- rhombohedral NdOF, -3% biaxial strain parallel to (0001): GGA-PBEsol net spin moment 1.00 μ_B/atom
- SnSiC₂ in P3m1: GGA-PBEsol bulk modulus B 169 GPa
- Sn₂Ge₃S₂Te₃ in Cm, -0.8% uniaxial deformation along [010]: PET-MAD-S 1.6 (machine-learned potential) volume per atom 27.2 Å^3/atom
- Cs₃LuCl₃Br₃ in R3m, at a pressure of 1.5 GPa: GGA-PBEsol volume change -9.694 %
- Cs₄As₃Cl₃ in Cm: PBE+D3 volume per atom 43.8 Å^3/atom
- potassium platinum palladium fluoride (K₄PtPdF₁₂) in R3̄m: GGA-PBE formation enthalpy -2.14 eV atom⁻¹
- lead tin titanium oxide (Pb₃SnTi₂O₉) in Cmmm: GGA-PBEsol (remark: doubtful) electron band mass 1.17 m₀
- iron silicide (FeSi) in C2/m: HSE net spin moment 1.01 μ_B/atom [experiment: FeSi (phase not stated): saturation moment per atom 0.1 μB (5 K, disordered alloy, per Fe atom, magnetisation measurements)]
- TiAu₂ intermetallic in I4/mmm, +1.6% biaxial strain parallel to (001): GGA-PBEsol volume per atom 16.8 Å^3/atom [experiment: unstrained TiAu2 (I4/mmm): volume 16.74 Å³/atom (diffraction)]
- sodium barium manganese oxide (Na₂BaMn₆O₁₄) in C2: PBE+U unit-cell parameter a 13.90 Å, lattice constant b 8.532 Å, lattice parameter c 5.189 Å, lattice angle β of the conventional cell 90.50 degrees
- yttrium indium aluminum oxide (YIn₂AlO₆) in R3, +1.6% uniaxial deformation along [0001]: r²SCAN volume per atom 12.1 Å^3/atom
- WMoSe4 in P21/m, +1.2% uniaxial strain along [100]: SevenNet-l3i5+D3(BJ) (machine-learned potential) volume per atom 20.5 Å^3/atom
- cadmium zinc selenide (CdZnSe₂) in Cm, -1.6% biaxial strain parallel to (001): GGA-PBEsol reciprocal of the direction-averaged inverse hole effective mass 0.213 m₀, E_strain 3.409 meV atom⁻¹, half-trace of the in-plane stress tensor (compression negative) -1.261 GPa
- Li3PS2Se2 in P-421m, Cmm2 order with 29% unlike pairs: PET-OMAD-S (machine-learned potential) shear modulus (VRH average) 12.46 GPa, Hill-averaged Young's modulus 32.25 GPa, maximum zone-centre vibrational frequency of the computational cell 536.3 cm^-1, Poisson's ratio (Voigt–Reuss–Hill average) 0.294
- AgInCr4Se8 in F-43m, -2.25% biaxial strain in the (111) plane, other dimensions held: GGA-PBEsol net spin moment 0.85 μ_B/atom
- tetragonal perovskite PbVO₃, ferromagnetic configuration: LDA+U maximum site-projected spin moment 0.995 μ_B
- 2H-CuAlO₂: rigid-ion Morse (force field) volume per atom 9.8 Å^3/atom [experiment: volume 9.99 Å³/atom (diffraction)]
- cubic ZrO₂: HSE06@PBE calculated band-gap energy 5.33 eV [experiment: band gap 5.8 eV (cubic fluorite, indirect)]
- In5P2As3 in R3m, -0.75% biaxial strain in the (11-20) plane: GFN1-xTB (tight binding) volume per atom 27.2 Å^3/atom
- HgZnTe2 in R3m: GGA-PBEsol formation enthalpy -0.26 eV atom⁻¹
- HfZr2GeO8 in Amm2: r2SCAN+rVV10 electron band mass 0.63 m₀
- V₂Se₃Te, two-dimensional (2D) nanosheet, ε_biax = +1.2% in plane: r²SCAN (remark: doubtful) E_vac − E_VBM 5.34 eV
- potassium tin oxide (K₄SnO₄) in P1̄: HSE06@PBE calculated band-gap energy 3.91 eV
- TiRhCoAl in P4mm: GGA-PBE (remark: doubtful) Drude ħω_p (c-axis component) 2.133 eV
- Y2ScAlO6 in P-6m2: GGA-PBEsol formation enthalpy -3.46 eV atom⁻¹
- Si₈C₇Ge in Pm: GGA-PBEsol shortest bond length from C to its first coordination sphere 1.853 Å, first-shell C bond distance (max.) 2.010 Å
- barium copper fluoride (BaCuF₄) in Cmc2₁, +3% biaxial (001) strain at constant perpendicular cell length: MACE-MPA-0+D3(BJ) (machine-learned potential) E_strain 8.065 meV atom⁻¹, half-trace of the in-plane stress tensor (compression negative) 2.711 GPa
- scandium niobium oxide (ScNbO₄) in Cmmm, +2.4% [100]/[001] shear strain: HSEsol calculated E_g (direct) 3.591 eV [experiment: ScNbO4 (P2/c): optical gap 4.8 eV (from a fit with excitons, not a Tauc plot, at room temperature, by diffuse reflectance, on a powder)]
- LiFePO₄ in I4̄: RPBE maximum site-projected spin moment 3.381 μ_B [experiment: LiFePO4 (olivine, Pnma): ordered moment 3.8 μB (for Fe, neutron diffraction)]
- In₂Al₂As₂SbP in P1, P1 ordering, 56% unlike pairs: HSE06@PBE calculated band-gap energy 0.90 eV
- Mg4VN4 in P-43m, no spin: GGA-PBE (remark: doubtful) DOS within ~0.4 eV of E_F 0.424 states/eV per atom
- vanadium selenide (V₂Se₅) in I4/mmm, at a pressure of 4 GPa: r²SCAN volume per atom 31.3 Å^3/atom